DFT results

compound & symmetry & case & method & remark & result & expt. \\
\hline
SiP & Fm$\bar{3}$m, No. 225 & - & r²SCAN & - & ΔH$_f$ 0.10 eV atom⁻¹ & SiP (Cmc21): formation enthalpy = -61.9 kJ/mol (298 K) \\
PtRb$_2$As$_2$ & Cmcm, No. 63 & - & r²SCAN+rVV10 with independent particles and r²SCAN+rVV10's gap, where absorption reaches 1 per μm & - & threshold energy hν for an absorption coefficient of 1 per micron 1.32 eV & - \\
HgCaLi & Imm2, No. 44 & wavelength: 633, thickness: 10 & PBEsol & - & minimum principal-axis plasma energy ħω_p,min 3.97 eV; ω$_p$,mid/ω$_p$,max (principal values) 0.87; reflectivity at 633 nm 79 %; localised surface plasmon Q factor (−ε$_1$/ε$_2$) for 633 nm light 1.85; lightness index L* 90; a* (+ red, − green) 0.00 & - \\
Nb$_4$C$_3$ & R$\bar{3}$m, No. 166 & - & r²SCAN & - & total solar absorptance of a smooth, flat surface 43 %; localised surface plasmon Q factor (−ε$_1$/ε$_2$) for 633 nm light 0.00; reflectivity at 633 nm 55 %; difference in %R between polarizations (λ = 633 nm) 12 points; ω$_p$,mid/ω$_p$,max (principal values) 1 & - \\
SnTiO$_4$ & Cmmm, No. 65 & - & derived from G0W0 from r²SCAN & - & calculated QP gap at the G0W0 level 3.66 eV & - \\
ScLaO$_3$ & R3c, No. 161 & - & HSE06 & - & calculated band-gap energy 5.87 eV & ScLaO3 (Pnma): band gap = 6.0 eV (onset of optical conductivity) \\
Al$_2$Pd & Fm$\bar{3}$m, No. 225 & - & PBEsol & - & ω$_{log}$ 17.7 meV; clean-limit London penetration depth 28 nm; ξ$_{clean}$ 4745 nm; λ$_{ep}$⟨(ħω)²⟩ 223 meV² & - \\
H$_2$SeO$_4$ & P$\bar{4}$, No. 81 & - & BSE on r²SCAN & - & X-ray linear dichroism (XLD) at the oxygen K edge 0.926 Mb; redshift of the first oxygen K-edge peak from the conduction band onset by the Bethe-Salpeter equation 3.7 eV & - \\
2H-GaAs & - & - & HSE06+D3 & - & optical permittivity ε$_{opt}$ 10.13; lowest optical phonon frequency at Γ 58 cm-1; ω$_{max}$(Γ) with LO–TO splitting 303 cm-1 & GaAs (cubic, F-43m): electronic permittivity = 10.89 \\
BiRbO$_2$ & C2/c, No. 15 & - & DD-r²SCANH with spin-orbit coupling & - & calculated band-gap energy 4.04 eV & - \\
AlLi$_3$Cl$_6$ & R3, No. 146 & - & LDA & - & TD-DFT optical penetration depth δ$_p$ at λ = 30.4 nm 513.9 nm; TD-DFT optical penetration depth δ$_p$ at λ = 58.4 nm 14.5 nm; 30.4 nm reflectivity calculated with time-dependent DFT 0.20 %; 58.4 nm reflectivity calculated with time-dependent DFT 6.0 %; absorption length ratio L$_{abs}$(30.4 nm)/L$_{abs}$(58.4 nm) 35.4 & - \\
AgZr2S3Cl3 & P31m & - & r²SCAN+rVV10 & - & cell volume per atom 24.7 Å³/atom & - \\
HgNa$_2$I$_4$ & P$\bar{4}$m2, No. 115 & - & r²SCAN with spin-orbit coupling & - & linear spin-splitting coefficient at the conduction band minimum (r2SCAN) 0.41 eV Å; linear spin-splitting coefficient at the valence band maximum (r2SCAN) 0.08 eV Å; valley splitting at the valence band maximum (r2SCAN) 0.000 meV & - \\
PtMg$_2$Y & Fm$\bar{3}$m, No. 225 & - & r²SCAN, for the best-conducting or the mean polarisation & - & lowest plasmon energy (best-conducting or mean polarization) 13.77 eV & - \\
In$_4$YbNa & P$\bar{6}$m2, No. 187 & - & PBEsol & - & e-ph-limited resistivity at 300 K, minimised over current direction 23.65 μΩ-cm; ρ$_{max}$/ρ$_{min}$ over crystal directions 1.22; phonon-limited electrical resistivity at 77 K from the Ziman formula 5.68 μΩ-cm; phonon-limited TCR at 300 K 0.34 % per K; Drude relaxation time at 300 K 15.1 fs; plasma frequency (PBEsol) 3.47 eV & - \\
GaRu$_2$LaGe & I4mm, No. 107 & - & PBEsol & - & ρ(300 K) for 8 nm × 8 nm wire 80.1 μΩ-cm & - \\
BeN$_3$Br & P2$_1$/c, No. 14 & - & r²SCAN & without LO-TO splitting & highest phonon wavenumber at q = 0 (without LO–TO splitting) 2416 cm-1 & - \\
SbCl$_3$ & R3c, No. 161 & - & PBE+D3 & - & ΔH$_f$ -0.97 eV atom⁻¹ & SbCl3 (Pnma): formation enthalpy = -382.2 kJ/mol (298.15 K) \\
NaBePO4 & P21/c & - & HSE06 & - & calculated band-gap energy 7.44 eV & - \\
NbCaOCl$_5$ & P1, No. 1 & - & HSE06 & - & calculated min. direct gap 3.27 eV & - \\
LuThTc3Si & P63mc & - & the learned potential PET-MAD, at its own relaxed structure and not DFT's & - & MLIP-relaxed volume 18.19 Å³/atom; MLIP formation energy (MLIP-relaxed structures) -0.427 eV atom⁻¹; MLIP energy above competing phases (MLIP-relaxed structures) 100 meV/atom & - \\
FeVGe & F$\bar{4}$3m, No. 216 & - & r²SCAN & - & calculated band-gap energy 0.00 eV & - \\
InThLa$_2$ & P4/mmm, No. 123 & - & r²SCAN+rVV10 & - & calculated band-gap energy 0.00 eV & - \\
GeIrSe & P2$_1$/c, No. 14 & - & r²SCAN+rVV10 & - & cell volume per atom 17.9 Å³/atom & - \\
CsBF$_4$ & I4/mcm, No. 140 & - & r²SCAN & - & optical permittivity ε$_{opt}$ 1.87; lowest optic-mode frequency ω$_{opt}$,min 20 cm-1; ω$_{max}$(Γ) with LO–TO splitting 1128 cm-1; wavenumber span over which the real part of the dielectric function ε$_1$ is negative, within 770 to 1250 cm⁻¹ 72 cm-1 & - \\
ReTlO$_4$ & P2$_1$3, No. 198 & no spin & r²SCAN & - & ΔH$_f$ -1.64 eV atom⁻¹ & - \\
SiCl2 & Pnma & - & HSE06 & - & calculated band-gap energy 2.91 eV & - \\
Ta$_2$NiS$_5$ & Cmcm, No. 63 & - & r²SCAN+rVV10 & - & net transport spin polarization along the majority-spin direction 0.0 %; RMS Fermi velocity v$_F$,rms 1.69 10⁵ m/s; min. plasma freq. over all directions 0.11 eV; resistivity–mean free path product 250.5 10⁻¹⁶ Ω m²; resistivity times electron mean free path along the axis where the product is smallest 101.4 10⁻¹⁶ Ω m²; largest plasma energy ħω_p along any direction 0.98 eV & - \\
Mn$_3$GeSeS$_3$ & R3m, No. 160 & - & r²SCAN+rVV10 & - & cell volume per atom 18.3 Å³/atom & - \\
Zr5ZnSn3 & P63/mcm & - & r²SCAN & - & net spin moment 0.00 μB per atom & - \\
Li2O2 & P-6m2 & - & r²SCAN & - & net spin moment 0.00 μB per atom & - \\
WCaP$_2$ & P6$_3$/mmc, No. 194 & - & r²SCAN+rVV10 & - & ΔH$_f$ -0.80 eV atom⁻¹ & - \\